Computed values

We ran HSE06+D3 on orthorhombic Ge$_2$H$_6$O$_2$S (Cmcm) and found that its cell length a is 7.820 angstrom, its length of lattice vector b is 9.509 angstrom, its unit cell dimension c is 8.537 angstrom, its density is 2.253 g cm⁻³ and its mean NN distance is 1.499 angstrom.
When Hf3InN2 (P63/mmc) (at 16 GPa) is calculated with r2SCAN, the cell length a is 3.120 angstrom, the density is 13.57 g cm⁻³, the mean NN distance is 2.336 angstrom and the average first-shell bond length around the Hf site is 2.211 angstrom.
We ran PBEsol on tetragonal Ni$_2$UGe$_2$ (I4/mmm) and found that its cell length a is 4.007 angstrom, its unit cell dimension c is 9.589 angstrom, its density is 10.80 g cm⁻³ and its mean NN distance is 2.477 angstrom. In the lab, it shows a = 4.106, c = 9.464 Å (diffraction).
When triclinic PbSnCs$_2$Se$_6$ (P1) is calculated with r2SCAN, the cell length a is 7.280 angstrom, the length of lattice vector b is 7.529 angstrom, the unit cell dimension c is 8.185 angstrom, the density is 4.812 g cm⁻³, the mean NN distance is 2.775 angstrom and the d$_{min}$(Se–first shell) is 2.386 angstrom.
When Ni3Ge (P63/mmc) is calculated with r2SCAN, the cell length a is 5.024 angstrom, the unit cell dimension c is 4.038 angstrom, the density is 9.360 g cm⁻³ and the mean NN distance is 2.484 angstrom.
When orthorhombic Cu$_3$Ag$_5$ (Amm2) ([010] axis strained uniaxially by +0.8%) is calculated with r2SCAN, the cell length a is 2.867 angstrom, the length of lattice vector b is 5.819 angstrom, the unit cell dimension c is 14.57 angstrom, the density is 9.974 g cm⁻³, the mean NN distance is 2.625 angstrom and the d$_{min}$(Ag–first shell) is 2.643 angstrom.
We ran HSE06 on hexagonal CdSe ([1-100] axis strained uniaxially by +2.4%) and found that its cell length a is 4.415 angstrom, its unit cell dimension c is 7.046 angstrom, its density is 5.440 g cm⁻³, its mean NN distance is 2.665 angstrom, its d$_{min}$(Cd–first shell) is 2.665 angstrom and its longest center-to-vertex distance in the Cd coordination polyhedron is 2.676 angstrom. In experiments on unstrained CdSe (cadmoselite, P63mc), the density is 5.6738 g/cm³ (X-ray density). In experiments on unstrained CdSe (hexagonal, P63mc), a = 4.309, c = 7.034 Å.
We ran r2SCAN on rhombohedral Al$_5$Ga$_3$As$_3$Sb$_5$ (R3m) and found that its cell length a is 4.232 angstrom, its unit cell dimension c is 82.89 angstrom, its density is 4.563 g cm⁻³ and its mean NN distance is 2.553 angstrom.
When triclinic CrCa$_2$N$_3$ (P-1) is calculated with PBEsol, the cell length a is 5.479 angstrom, the length of lattice vector b is 5.660 angstrom, the unit cell dimension c is 6.264 angstrom, the density is 3.626 g cm⁻³ and the mean NN distance is 1.955 angstrom. Experimentally, it has a = 5.556, b = 5.72, c = 6.328 Å (single crystal, 173 K, single-crystal X-ray diffraction, on the paper's own axes).
We ran rev-vdW-DF2 on MnTe2 (Cmce) and found that its cell length a is 3.781 angstrom, its length of lattice vector b is 6.445 angstrom, its unit cell dimension c is 12.62 angstrom, its density is 6.699 g cm⁻³, its mean NN distance is 2.655 angstrom and its d$_{min}$(Mn–first shell) is 2.655 angstrom. In experiments on MnTe2 (Pa-3), the density is 6.15 g/cm³ (from lattice constant).
When tetragonal AlFe$_3$Ti$_2$ (P4/mmm) is calculated with PBEsol, the cell length a is 2.908 angstrom, the unit cell dimension c is 8.639 angstrom, the density is 6.597 g cm⁻³ and the mean NN distance is 2.498 angstrom.
When monoclinic LiRbH$_2$Br$_2$Cl$_2$ (C2) ([010] axis strained uniaxially by -2.4%) is calculated with HSE06, the cell length a is 10.59 angstrom, the length of lattice vector b is 8.093 angstrom, the unit cell dimension c is 5.952 angstrom, the density is 2.533 g cm⁻³, the mean NN distance is 1.933 angstrom and the d$_{min}$(Li–first shell) is 2.483 angstrom.
When trigonal SnHfSe$_2$Te$_2$ (P3m1) (at 6 GPa) is calculated with r²SCAN+D3(BJ), the cell length a is 3.787 angstrom, the unit cell dimension c is 24.19 angstrom, the density is 7.851 g cm⁻³, the mean NN distance is 2.741 angstrom, the d$_{min}$(Hf–first shell) is 2.652 angstrom and the longest center-to-vertex distance in the Hf coordination polyhedron is 2.826 angstrom.
We ran r2SCAN on trigonal Si$_3$GeSn$_2$ (P3m1) and found that its cell length a is 4.100 angstrom, its unit cell dimension c is 20.63 angstrom, its density is 4.361 g cm⁻³, its mean NN distance is 2.466 angstrom, its d$_{min}$(Sn–first shell) is 2.547 angstrom and its longest center-to-vertex distance in the Sn coordination polyhedron is 2.830 angstrom.
When orthorhombic TiCu$_2$BaS$_4$ (I222) (at 3 GPa) is calculated with r2SCAN, the cell length a is 5.948 angstrom, the length of lattice vector b is 7.166 angstrom, the unit cell dimension c is 8.038 angstrom, the density is 4.270 g cm⁻³ and the mean NN distance is 2.313 angstrom.
When cubic Ir$_6$Y$_2$B (Fm-3m) is calculated with r2SCAN, the cell length a is 8.203 angstrom, the density is 16.15 g cm⁻³, the mean NN distance is 2.295 angstrom, the d$_{min}$(B–first shell) is 2.121 angstrom and the longest center-to-vertex distance in the B coordination polyhedron is 2.121 angstrom.
When triclinic C$_6$Al$_2$Cl$_{10}$N$_2$S$_4$ (P-1) (at 1 GPa) is calculated with r²SCAN+D3(BJ), the cell length a is 6.791 angstrom, the length of lattice vector b is 7.023 angstrom, the unit cell dimension c is 11.32 angstrom, the density is 2.151 g cm⁻³, the mean NN distance is 1.759 angstrom and the d$_{min}$(N–first shell) is 1.339 angstrom. When C6Al2Cl10N2S4 (P-1) is measured, a = 7.202, b = 7.229, c = 11.284 Å (293 K, X-ray diffraction, on the paper's own axes).
When zinc-blende MgTe ([111] axis strained uniaxially by -1.5%) is calculated with r2SCAN, the cell length a is 6.447 angstrom, the density is 3.767 g cm⁻³, the mean NN distance is 2.783 angstrom, the d$_{min}$(Te–first shell) is 2.783 angstrom, the longest center-to-vertex distance in the Te coordination polyhedron is 2.795 angstrom and the mean ε$_{trans}$ is 0.425 %. Experimentally, unstrained MgTe (phase not stated) has a density of 3.86 g/cm³ (hexagonal). Experimentally, unstrained MgTe (zincblende, F-43m) has a = 6.42 Å.
We ran r2SCAN on trigonal Hg$_6$S$_4$SeTe (P3m1) and found that its cell length a is 4.299 angstrom, its unit cell dimension c is 21.17 angstrom, its density is 7.538 g cm⁻³, its mean NN distance is 2.601 angstrom, its d$_{min}$(Se–first shell) is 2.661 angstrom and its longest center-to-vertex distance in the Se coordination polyhedron is 2.690 angstrom.
When InGaS3 (Cmc21) (+0.5% uniaxial strain along [001]) is calculated with r²SCAN+D3(BJ), the cell length a is 3.758 angstrom, the length of lattice vector b is 19.18 angstrom, the unit cell dimension c is 6.184 angstrom, the density is 4.183 g cm⁻³, the mean NN distance is 2.329 angstrom and the d$_{min}$(In–first shell) is 2.544 angstrom. In experiments on InGaS3 (Cmc21), a = 3.811, b = 19.06, c = 6.194 Å (on the paper's own axes).
When orthorhombic BaSi$_2$ is calculated with r2SCAN, the cell length a is 9.041 angstrom, the length of lattice vector b is 6.749 angstrom, the unit cell dimension c is 11.60 angstrom, the density is 3.633 g cm⁻³, the mean NN distance is 2.731 angstrom and the d$_{min}$(Ba–first shell) is 3.390 angstrom. Experimentally, it has a = 8.92, b = 6.75, c = 11.57 Å (diffraction, on the paper's own axes) and a density of 3.54 g/cm³ (orthorhombic BaSi2 type).
We ran HSE06 on trigonal Sc$_2$LiNaS$_4$ (P3m1) (at 16 GPa) and found that its cell length a is 3.504 angstrom, its unit cell dimension c is 23.99 angstrom, its density is 3.229 g cm⁻³, its mean NN distance is 2.491 angstrom, its d$_{min}$(Sc–first shell) is 2.480 angstrom and its longest center-to-vertex distance in the Sc coordination polyhedron is 2.493 angstrom.
We ran HSE06 on chalcopyrite SnCdP$_2$ (biaxially strained by +1.5% in the (001) plane) and found that its cell length a is 6.021 angstrom, its unit cell dimension c is 11.38 angstrom, its density is 4.716 g cm⁻³, its mean NN distance is 2.542 angstrom, its d$_{min}$(Cd–first shell) is 2.600 angstrom and its longest center-to-vertex distance in the Cd coordination polyhedron is 2.600 angstrom. When unstrained SnCdP2 (chalcopyrite, I-42d) is measured, a = 5.9, c = 11.518 Å (298 K) and the density is 4.85 g/cm³ (298 K, X-ray).
When trigonal MgSr$_2$H$_6$ (P-3m1) is calculated with HSE06, the cell length a is 5.466 angstrom, the unit cell dimension c is 4.189 angstrom, the density is 3.150 g cm⁻³, the mean NN distance is 2.081 angstrom, the d$_{min}$(H–first shell) is 1.944 angstrom and the longest center-to-vertex distance in the H coordination polyhedron is 1.944 angstrom. In the lab, it shows a = 5.561, c = 4.171 Å (293 K, powder diffraction).
We ran r2SCAN on tetragonal Sn$_3$AuBa (I4mm) and found that its cell length a is 5.060 angstrom, its unit cell dimension c is 11.17 angstrom, its density is 8.017 g cm⁻³, its mean NN distance is 2.962 angstrom, its d$_{min}$(Ba–first shell) is 3.750 angstrom and its longest center-to-vertex distance in the Ba coordination polyhedron is 4.464 angstrom. As measured, Sn3AuBa (I4mm) has a = 4.997, c = 11.111 Å (293 K, diffraction).
We ran PBEsol on cubic GaCoFeV (F-43m) and found that its cell length a is 5.664 angstrom, its density is 8.606 g cm⁻³, its mean NN distance is 2.453 angstrom, its d$_{min}$(V–first shell) is 2.453 angstrom and its longest center-to-vertex distance in the V coordination polyhedron is 2.453 angstrom. In the lab, it shows a = 5.806 Å (polycrystal, 295 K, powder XRD).
When cubic ZnCu$_6$O$_8$ (Fm-3m) ([111] axis strained uniaxially by -1.5%) is calculated with r2SCAN, the cell length a is 9.016 angstrom, the density is 5.209 g cm⁻³, the mean NN distance is 1.897 angstrom, the d$_{min}$(Cu–first shell) is 1.874 angstrom, the longest center-to-vertex distance in the Cu coordination polyhedron is 1.895 angstrom and the mean ε$_{trans}$ is 0.619 %.
We ran r2SCAN on Ti6SiC2 (P-6) and found that its cell length a is 6.479 angstrom, its unit cell dimension c is 3.184 angstrom, its density is 4.867 g cm⁻³ and its mean NN distance is 2.347 angstrom.
When monoclinic Co$_2$VTa (P2$_1$/m) (at 12 GPa) is calculated with r2SCAN, the cell length a is 4.882 angstrom, the length of lattice vector b is 4.167 angstrom, the unit cell dimension c is 5.263 angstrom, the density is 11.92 g cm⁻³, the mean NN distance is 2.387 angstrom and the d$_{min}$(Ta–first shell) is 2.452 angstrom.
We ran PBEsol on tetragonal ZnGdAsO (P4/nmm) and found that its cell length a is 3.939 angstrom, its unit cell dimension c is 8.783 angstrom, its density is 7.642 g cm⁻³ and its mean NN distance is 2.404 angstrom. Measurements on it find a = 3.976, c = 8.892 Å (single crystal, single-crystal X-ray diffraction).
When orthorhombic ZnInCsSe$_2$ (Cmme) is calculated with r2SCAN, the cell length a is 5.876 angstrom, the length of lattice vector b is 14.88 angstrom, the unit cell dimension c is 7.775 angstrom, the density is 4.600 g cm⁻³ and the mean NN distance is 2.814 angstrom.
We ran PBEsol on tetragonal RbCsBrI (P4/mmm) and found that its cell length a is 5.193 angstrom, its unit cell dimension c is 7.201 angstrom, its density is 3.636 g cm⁻³, its mean NN distance is 3.601 angstrom, its d$_{min}$(Cs–first shell) is 3.601 angstrom and its longest center-to-vertex distance in the Cs coordination polyhedron is 3.672 angstrom.